Q: What does PBE+D3(BJ) give for the (100) LaTeF surface (space group P4/nmm) (film 8.5 angstroms in thickness)?
A: The electron affinity is 3.39 eV.

Task: estimate the GFN1-xTB (tight binding) result for Si4Ge2CSn (space group P3m1).
Answer: volume 20.2 Å³ per atom

Task: estimate the PBEsol result for CsMnI3 (space group P63/mmc).
Answer: calculated widest gap near the Fermi level 1.851 eV and calculated gap between filled and empty levels 1.851 eV

Task: estimate the PBEsol result for a neutral vacancy on the I sublattice in Au₂S₃I (space group R3̄m) (cell size N_atoms = 24).
Answer: mean outward shift of the defect site's first shell of neighbours -0.006 Å and largest shift of a host atom 0.037 Å

Task: estimate the PBE result for the (111) surface of L12 Pd3Fe (space group Pm-3m) (6.7 Å film).
Answer: work function 4.96 eV

Q: What does PET-MAD-S 1.6 (machine-learned potential) give for TaPbSi₂C₂Ge₂ (space group P2)?
A: The volume is 18.1 Å³ per atom.

Q: What does HSE06 give for Hf3ZrO8 (space group I-42m)?
A: The calculated band gap is 6.13 eV.

Q: What does HSE06@PBE give for the (0001) beta-silicon nitride surface (film 4.4 angstroms in thickness)?
A: The electron affinity is 4.06 eV.
Experiment gives Si3N4 (amorphous) an electron affinity of 2 eV.

Task: estimate the r²SCAN result for the (110) facet of tungsten molybdenum silicide W₂MoSi₆ (space group I4/mmm) (film 6.8 angstroms in thickness).
Answer: density of states within about 0.2 eV of the Fermi level 0.602 states/eV per atom

Q: What does PBEsol give for the (010) MnP-type palladium monosilicide surface (film 3.5 angstroms in thickness)?
A: The surface energy is 1.57 J/m².

Task: estimate the LDA result for the strontium zirconium ruthenium oxide Sr₂ZrRuO₆ (space group C2/m) (remark: doubtful).
Answer: volume 12.3 Å³ per atom

Q: What does rev-vdW-DF2 give for a free-standing 2D crystal of GeBiSbTe₄ (space group P2₁/m) (layer count 2)?
A: The mean distance to the nearest neighbour is 2.980 Å, the height between the outermost atoms is 24.80 Å and the mean spacing of the layers is 13.81 Å.

Task: estimate the PBE result for the (100) Ge₂Si surface (space group C2/m) (film thickness: 18.0 Å, termination: H).
Answer: distance between the film's outermost nuclei other than H 15.97 Å and shortest distance between two atoms other than H 2.367 Å

Q: What does r²SCAN give for the (100) ordered Ge₀.₅Si₀.₅O₂ surface (space group Pmn2₁) (film 8.3 angstroms in thickness)?
A: The electron affinity is 5.50 eV.

Q: What does PBEsol give for a neutral Ge-on-Ni antisite defect (next to 2 Co, 2 Ge, 2 Ni and 4 Si) in Ni₃CoGeSi₃ (space group Pm) (cell size N_atoms = 32)?
A: The mean outward shift of the defect site's first shell of neighbours is 0.065 Å and the largest shift of a host atom is 0.240 Å.

Task: estimate the PBEsol result for a W substitutional on Nb in tantalum niobium oxide TaNbO₅ (space group P2/m) (substitution level 1/4).
Answer: lattice constant a 3.827 Å, lattice constant b 7.705 Å, mean distance from the doped site to its 6 nearest neighbours 1.939 Å and change in volume per atom -0.495 %

Q: What does PET-MAD-S 1.6 (machine-learned potential) give for the gallium vanadium carbide GaVC₂ (space group P6₃mc)?
A: The shear modulus (Hill average) is 63.86 GPa, the Young's modulus (Hill average) is 169.5 GPa, the elastic constant C11 is 265.2 GPa, the elastic constant C12 is 123.9 GPa, the elastic constant C13 is 104.7 GPa and the elastic constant C33 is 272.0 GPa.

Q: What does MS2 give for the (101̄0) 2H-aluminum phosphide surface (film 6.7 angstroms in thickness)?
A: The calculated band gap is 2.24 eV.
Measurements on bulk AlP (F-43m) find a band gap of 2.45 eV (300 K).

Q: What does r²SCAN give for a (001)-cut slab of intermetallic Hf₂Au (slab thickness of about 12 Å)?
A: The density of states within about 0.2 eV of the Fermi level is 1.370 states/eV per atom.

Task: estimate the MACE-MPA-0 (machine-learned potential) result for the (010) facet of scandium niobium gallium antimonide ScNbGa₂Sb₂ (space group Amm2) (film 3.9 angstroms in thickness).
Answer: surface energy 0.91 J/m²

Task: estimate the PBEsol result for the (112̄0) facet of magnesium germanium nitride (MgGeN₂) (space group R3̄m) (film 8.9 angstroms in thickness).
Answer: calculated band gap 0.63 eV
As measured, MgGeN2 (Pna21) has a band gap of 4.28 eV (film, optical transmittance).

Task: estimate the PBEsol result for a Fe substitutional on Co (site 1 of 2) in magnesium cobalt oxide MgCo₃O₄ (space group P2/m) (substitution level 1/12).
Answer: density of states within about 0.4 eV of the Fermi level 0.677 states/eV per atom, spin polarisation near the Fermi level 7.30 %, net spin moment of the cell 1.136 μB and largest spin moment on one atom 3.261 μB

Q: What does HSE06@PBE give for PbF2 (space group Fm-3m)?
A: The calculated band gap is 5.74 eV.
In experiments on it, the band gap is 5.0 eV (cubic).

Q: What does r²SCAN give for the (11-20) surface of MgZnO2 (space group R3m) (6.5 Å film)?
A: The electron affinity is 3.37 eV.

Q: What does PBEsol give for RbAgIn2Br8 (space group P-1)?
A: The electron effective mass is 0.36 electron masses.

Task: estimate the LDA result for a neutral vacancy on the N sublattice in α-LiSiNO (supercell size: 32 atoms, reference: pure elements) (remark: doubtful: it includes the strain energy of another functional's geometry).
Answer: formation energy 6.49 eV

Task: estimate the LDA result for the potassium iron arsenide KFe₂As₂ (space group I4/mmm).
Answer: lattice constant a 3.677 Å and lattice constant c 13.41 Å
Experiment gives it a = 3.825, c = 13.785 Å (1.7 K, neutron powder diffraction).

Q: What does PBE give for a Ga substitutional on Ge in ordered ZnSn₀.₅Ge₀.₅O₃ (space group R3) (substitution level 1/4)?
A: The lattice constant a is 5.224 Å, the lattice constant c is 13.86 Å, the mean distance from the doped site to its 6 nearest neighbours is 2.020 Å and the change in volume per atom is 0.718 %.

Task: estimate the rev-vdW-DF2 result for a free-standing 2D crystal of ordered GeS₀.₂₅Se₀.₂₅Te₀.₅ (space group Pm) (1 ML).
Answer: electron effective mass 0.19 electron masses

Q: What does PBE give for ordered Sc₀.₆Al₀.₄N (space group C2/m) (remark: doubtful: it includes the strain energy of another functional's geometry)?
A: The formation energy is -1.57 eV per atom.

Task: estimate the LDA result for the (110) B2 nickel monoaluminide surface (film 16.2 angstroms in thickness).
Answer: work function 4.86 eV
When it is measured, the work function is 4.8 eV (single crystal, (110) face).

Q: What does HSE06@PBE give for the (010) surface of PbSO3 (space group P21/m) (10.6 Å film)?
A: The electron affinity is 2.68 eV.